First-principles data

With PBE, we obtain for the (11-20) face of Ga2Y (P6/mmm) (thickness t = 4.2 Å) a mean NN distance of 2.778 Å, a height difference between the highest and lowest nuclei in the film of 2.415 Å and a shortest interatomic distance of 2.623 Å.
Calculations on a sheet of orthorhombic GeS (Pnma) (1L) with LDA yield a theoretical smallest valence-to-conduction band gap at the same k-point of 1.661 eV. As measured, bulk GeS (Pnma) has a smallest direct gap of 1.6 eV (single crystal, room-temperature absorption).